Computed values

the intermetallic Sm2Ni2In (010) surface [Cmmm, No. 65] was studied in r²SCAN (remark: on the Sm side of (010), nearest to Ni and Sm), where its final-state energy for CH4 dissociation onto adjacent sites (r2SCAN) equals -0.42 eV.
The (100) facet of LaCeN3 (lanthanum cerium nitride) [Cmcm, No. 63] was studied in r²SCAN, where its work function equals 1.97 eV.
Within r²SCAN, the (100) facet of Na2Sn2W3O12 (sodium tin tungsten oxide) [I213, No. 199] is found to have an ionisation energy of 6.08 eV.
the NaBa2Y3Ag3Te9 (011) surface [Cmcm, No. 63] was studied in r²SCAN, where its work function equals 5.36 eV.
Within r²SCAN, the (120) surface of Pb3O4 [Pbam] is found to have a γ_surf of 0.36 J m-2.
Within r²SCAN, MgIn14TcO24 (magnesium indium technetium oxide) [P1, No. 1] is found to have a K0 of 168 GPa.
Within r²SCAN+rVV10, Ba3Ge4 (barium germanide) [Immm, No. 71] is found to have a volumetric mass density of 5.53 g/cm³, a formation energy ΔEcp relative to the most competing phases of 39 meV/atom, an E_coh of 3.94 eV/atom and a density of states at the Fermi energy of 0.51 per eV per atom.
Within r²SCAN+rVV10, against HSE06's band edges, H(i) in germanium diarsenide [Pbam, No. 55] is found to have a donor level below the CBM of 0.39 eV, an acceptor ionisation energy (EA − EV) of 0.87 eV, a deepest defect level measured from the nearest band edge of 0.39 eV and a H⁺ interstitial formation energy at the valence band edge of 0.99 eV.
Within DD-r²SCANH with spin-orbit coupling, Zn5S3F4 [P-4m2, No. 115] is found to have a calculated electronic band gap of 4.84 eV.
SrAcAlTiO6 [F-43m] was studied in r²SCAN, where its volumetric mass density equals 6.91 g/cm³, its formation energy ΔEcp relative to the most competing phases equals -7 meV/atom and its E_coh equals 6.59 eV/atom.
TaIr7 [P-6m2] was studied in r²SCAN, where its E_f equals -0.34 eV/atom.
Within r²SCAN+rVV10, the rocksalt barium monoxide (100) surface is found to have a γ_surf of 0.53 J m-2.
Within PBEsol, the (101) surface of CaSn [Cmcm] is found to have a γ_surf of 0.65 J m-2.
Within r²SCAN, Ca23SnW7PoO48 [P-1, No. 2] is found to have a K0 of 130 GPa.
Within r²SCAN, the (001) surface of ZrNbGe [P4/nmm] is found to have a γ_surf of 2.12 J m-2.
Within r²SCAN, intermetallic Mg2Zr3Zn2 [I4/mmm, No. 139] is found to have a volumetric mass density of 5.39 g/cm³, a formation energy ΔEcp relative to the most competing phases of 27 meV/atom, an E_coh of 3.51 eV/atom and a density of states at the Fermi energy of 0.55 per eV per atom.
Within r²SCAN, W4As (tungsten arsenide) [P4/nmm, No. 129] is found to have an E_f of 0.06 eV/atom.
Within r²SCAN, the Ca2Ge3O8 (10-11) surface [R-3c, No. 167] is found to have a γ_surf of 1.17 J m-2.
CuVO3 [R3c] (no spin) was studied in r²SCAN+U, where its mean atomic volume equals 9.9 Å³/atom.
Within r²SCAN, ordered In0.75Al0.25P [P-43m, No. 215] is found to have a volumetric mass density of 4.24 g/cm³, a formation energy ΔEcp relative to the most competing phases of 9 meV/atom and an E_coh of 3.51 eV/atom.
chromium(III) borate [Pnma, No. 62] was studied in r²SCAN+U, where its elastic shear modulus equals 107 GPa and its Young's modulus E equals 272 GPa.
Within r²SCANh, Be19Sn3Ge20P38 [P2, No. 3] is found to have a calculated electronic band gap Eg with SOC included of 1.14 eV, a volumetric mass density of 3.65 g/cm³ and a formation energy ΔEcp relative to the most competing phases of 62 meV/atom.
In experiments on Gd2Mo3O12 (C2/c), the volume is 13.74 Å³/atom (300 K, diffraction). monoclinic gadolinium molybdate was studied in HSE06, where its mean atomic volume equals 14.1 Å³/atom.
Within r²SCAN, the (100) facet of W2Be3Si (tungsten beryllium silicide) [Cmcm, No. 63] is found to have a γ_surf of 2.52 J m-2.